Task: estimate the r2SCAN result for NbP₃O₁₀ (P1).
Answer: cell volume per atom 15.8 Å³/atom

Task: estimate the an independent-particle absorption spectrum (r2SCAN, shifted to HSE06's gap) result for vacancy-ordered double perovskite Rb₂PdBr₆ (Fm3̄m).
Answer: ε∞ (IPA) 5.51, spread in the absorption edge across light polarizations 0.00 eV and calculated absorption onset offset E_onset − Eg 0.61 eV

Task: estimate the r2SCAN result for ScInS₂ (P6₃/mmc).
Answer: effective hole mass mh* along the direction of largest mass 0.69 m_0, m*_DOS,h 0.41 m_0, energy separation to the next band at the valence band maximum 1.35 eV, minimum energy spacing between the highest and second-highest valence bands near the band edge 1.25 eV and electron DOS effective mass m*_DOS (limited) 0.85 m_0

Q: What does r2SCAN give for Fe2N (P63/mmc)?
A: The root-mean-square band velocity at EF is 2.63 10⁵ m/s and the majority-minus-minority spin difference in the squared Drude plasma frequency Δ(ω_p²) is 0.0 eV².

Task: estimate the r2SCAN+rVV10 result for KH4ClF4 (P2).
Answer: calculated smallest direct band-gap energy Eg,dir 6.51 eV

Q: What does r2SCAN give for NaAsS₂ (P2₁/c)?
A: The formation energy from the elements is -0.71 eV atom⁻¹.

Q: What does r2SCAN give for CaZn(SeCN)₄ (P1̄)?
A: The cell volume per atom is 21.4 Å³/atom.

Task: estimate the HSE06 result for SnS₂ (P3̄c1).
Answer: calculated smallest direct band-gap energy Eg,dir 2.42 eV
Measurements on SnS2 (P-3m1) find a smallest direct gap of 2.88 eV (optical measurement).

Task: estimate the r2SCAN result for Zr₂Nb₅Zn (P4/mmm).
Answer: formation energy from the elements -0.06 eV atom⁻¹

Task: estimate the HSE06 result for KSnSb (P3m1).
Answer: calculated smallest direct band-gap energy Eg,dir 0.73 eV

Task: estimate the G₀W₀@r2SCAN result for Cs3BAs2 (C2/c).
Answer: calculated minimum direct gap minus fundamental gap from G0W0, excluding exciton binding 0.14 eV

Q: What does r2SCAN give for Sr₂ZnP₂ (Pmmn)?
A: The net magnetization is 0.00 μB per atom.

Q: What does r2SCAN+rVV10 give for CaZn₂Sb₂ (P3̄m1)?
A: The Ca EFG Vzz is 0.17 10²¹ V/m², the Ca quadrupolar asymmetry parameter ηQ is 0.00, the highest ⁴³Ca NQR frequency is 0.04 MHz and the magnitude of the ⁴³Ca quadrupole coupling constant (QCC) is 0.17 MHz.

Task: estimate the r2SCAN result for Ra₂AuTl (Amm2).
Answer: net magnetization 0.00 μB per atom

Task: estimate the derived from a calculation of effective masses (r2SCAN on HSE06+D3's structure, without spin-orbit coupling) result for GaSeCl (P3m1).
Answer: average intralayer effective mass of electrons at the r²SCAN level 0.16 m_0

Q: What does r2SCAN give for Ba2LaNbO6 (P21/c)?
A: The formation energy from the elements is -3.30 eV atom⁻¹.

Q: What does r2SCAN+rVV10 give for CsBi5S8 (C2/m)?
A: The net magnetization is 0.00 μB per atom.

Q: What does r2SCAN give for SrLa2S2F4 (I4/mmm)?
A: The net magnetization is 0.00 μB per atom.

Task: estimate the r2SCAN result for PdAuBe (P4/mmm).
Answer: net magnetization 0.00 μB per atom

Q: What does HSE06 give for PbSb2O6-type SrSb₂O₆?
A: The calculated smallest direct band-gap energy Eg,dir is 5.11 eV.

Task: estimate the r2SCAN result for Sn₂As₁₂P₇ (P3̄).
Answer: net magnetization 0.00 μB per atom

Q: What does PBEsol give for Zr6PbSn (Pm-3)?
A: The cell volume per atom is 21.8 Å³/atom.

Task: estimate the r2SCAN result for TlHgTaF₆ (F4̄3m) (remark: without LO-TO splitting).
Answer: highest phonon wavenumber at q = 0 (without LO–TO splitting) 685 cm^-1

Q: What does a calculation of effective masses (r2SCAN on HSE06's structure, without spin-orbit coupling) give for NaZnP (P4/nmm)?
A: The effective hole mass mh* along the direction of smallest mass is 0.33 m_0, the effective hole mass mh* along the direction of largest mass is 2.66 m_0, the energy separation to the next band at the valence band maximum is 0.00 eV, the minimum interband spacing to the next-higher band over near-edge electron states is 0.45 eV, the minimum energy spacing between the highest and second-highest valence bands near the band edge is 0.00 eV and the average effective mass of the heavier carrier (r2SCAN) is 0.47 m_0.